formula & space group & case & functional & result & experiment \\
\hline
orthorhombic Ar$_{2}$K$_{3}$F$_{3}$ & #71 & - & r2SCAN+rVV10 & E$_{form}$ -2.2 eV atom⁻¹ & - \\
Ga2TeS2 & I41md & - & r2SCAN+rVV10 & volume per atom 25 Å³/atom & - \\
tetragonal CsK$_{2}$FeH$_{6}$ & #139 & - & a test of r2SCAN's magnetic order (no splitting calculated) & average altermagnetic spin splitting (HSE06) 0.000 eV & - \\
tetragonal NaCoSnO$_{4}$ & #91 & - & r2SCAN & density ρ 5.43 g/cm³; signed distance to the hull of all other phases (positive above) 63 meV atom⁻¹; cohesive energy per atom 4.57 eV atom⁻¹ & - \\
monoclinic Co$_{2}$O$_{3}$ & #6 & - & r2SCAN+U & E$_{form}$ -1.0 eV atom⁻¹ & - \\
monoclinic Rb$_{9}$Cr$_{2}$P$_{4}$H$_{5}$ & #12 & double counting: following, kelvin: 600 & PBEsol+DMFT at 600 K & magnetic-ion PDOS normalized to the total DOS at the poorer DMFT gap edge (0 when the gap is absent or determined by a wide band) 0.0 % & - \\
orthorhombic Zr$_{3}$Fe$_{2}$H$_{8}$ & #65 & - & r2SCAN & site magnetic moment (max.) 1.76 μ_B; saturation magnetization 0.00 T; magnitude of the spin polarisation of the Fermi-level density of states 0.0 %; ferromagnetic stabilization energy relative to the lowest competing magnetic order -93 meV per magnetic atom & - \\
rutile CrO2 & P42/mnm & - & r2SCAN & volume per atom 9 Å³/atom & volume = 9.50 Å³/atom (diffraction) \\